Pb5(PO4)3Cl (P63/m)
functional: B3LYP
high-frequency dielectric constant: 3.78

hcp erbium
functional: optB88-vdW
volume: 29.9 A^3/atom
experimental value: volume = 30.64 Å³/atom (diffraction)

antifluorite Na2S (Fm-3m)
functional: BEEF-vdW
volume: 23.7 A^3/atom
experimental value: volume = 23.39 Å³/atom (diffraction)

grossite calcium dialuminate
functional: PBE0
volume: 12.4 A^3/atom
experimental value: volume = 12.32 Å³/atom (diffraction)

tetragonal scheelite BiVO4 (I41/a)
functional: HSE06+D3
theoretical band gap E_g: 3.31 eV

cubic aluminum phosphide
functional: LAK
C33: 143 GPa
C44: 72.3 GPa
C66: 72.3 GPa

rhombohedral manganese bismuth telluride (R3̄m)
functional: SCAN
unit cell dimension a: 4.313 Å
lattice parameter c: 41.878 Å
experimental value: a = 4.331, c = 40.915 Å (powder X-ray diffraction refinement)

YbIn3 (Pm-3m)
functional: revTPSS
enthalpy of formation: -0.45 eV atom⁻¹

tetragonal cobalt fluoride (P4₂/mnm)
functional: vdW-DF-cx
theoretical band gap E_g: 0.39 eV

LuN (Fm-3m)
functional: r2SCAN0
theoretical direct band gap: 2.56 eV
experimental value: smallest direct gap = 1.55 eV (optical absorption edge)

orthorhombic CsYHgSe₃ (Cmcm)
functional: optB86b-vdW
enthalpy of formation: -1.29 eV atom⁻¹

zircon-type holmium phosphate
functional: vdW-DF2
enthalpy of formation: -3.19 eV atom⁻¹
experimental value: formation enthalpy = -1972 kJ/mol (powder, 298.15 K, oxide-melt solution calorimetry)

rock-salt NaBr (Fm-3m)
functional: MS2
longitudinal sound speed: 3.55 km s⁻¹
shear sound velocity: 2.04 km s⁻¹
θ_Debye: 227 K
experimental value: longitudinal speed of sound = 3.33 km/s (NaCl structure, polycrystal, derived from elastic constants and density, VRH average), transverse speed of sound = 1.912 km/s (NaCl structure, polycrystal, derived from elastic constants and density, VRH average), Debye temperature = 224 K (calorimetric, from low-temperature T^3 dependence)

sillenite-type Bi₁₂TiO₂₀
functional: AM05
polycrystalline shear modulus G: 29.7 GPa
isotropic Young's modulus: 75.1 GPa
Poisson coefficient ν in the isotropic approximation: 0.265
C11: 112 GPa
C12: 23.7 GPa
C13: 23.7 GPa
experimental value: C11 = 125 GPa (295 K), C12 = 28 GPa (295 K)

zero-dimensional perovskite tetracesium lead hexabromide
functional: DFT (r2SCAN)
volume: 43.8 A^3/atom
experimental value: volume = 42.74 Å³/atom (293 K, diffraction)

FeTe2O5Br (P21/c)
functional: r2SCAN, corrected for spin-orbit coupling
theoretical band gap E_g: 1.63 eV

orthorhombic gadolinium scandate
functional: optB86b-vdW
volume: 12.5 A^3/atom
experimental value: volume = 12.47 Å³/atom (diffraction)

Ti5Si3 (P63/mcm)
functional: PBE0
polycrystalline shear modulus G: 111 GPa
isotropic Young's modulus: 270 GPa
Poisson coefficient ν in the isotropic approximation: 0.217
C11: 319 GPa
C12: 129 GPa
C13: 56.0 GPa
experimental value: shear modulus = 96 GPa (single crystal, Hill average of elastic constants measured by resonance), Young's modulus = 268 GPa (nanoindentation), Poisson's ratio = 0.22 (hexagonal D88 (Mn5Si3 type), single crystal, derived from measured single-crystal elastic constants), C11 = 285 GPa (hexagonal Ti5Si3, 298 K), C12 = 106 GPa (single crystal, rectangular parallelepiped resonance), C13 = 53 GPa

C14 Laves phase HfMn₂
functional: MACE-MPA-0 (a learned potential that was trained on PBE), at its own relaxed structure and not DFT's
enthalpy of formation: -0.26 eV atom⁻¹
experimental value: formation enthalpy = -60.9 kJ/mol, or -0.2104 eV/atom (powder, high-temperature direct synthesis calorimetry)

monoclinic praseodymium calcium oxyborate (Cm)
functional: PBE+D3
high-frequency dielectric constant: 3.23

α-beryllium bromide
functional: BLYP
remark: it relaxed far from the starting structure
unit cell dimension a: 10.345 Å
unit-cell edge length b: 18.818 Å
lattice parameter c: 5.705 Å
experimental value: a = 5.569, b = 10.405, c = 5.543 Å (diffraction, on the paper's own axes)

cubic Laves phase PrPt₂
functional: r2SCAN-L
volume: 20.1 A^3/atom
experimental value: volume = 19.09 Å³/atom (diffraction)

cubic strontium nitrate (Pa3̄)
functional: PBE+D3
volume: 13.3 A^3/atom
experimental value: volume = 13.23 Å³/atom (diffraction)

orthorhombic lutetium monosilicide (Cmcm)
functional: r2SCAN+D3
volume: 19.5 A^3/atom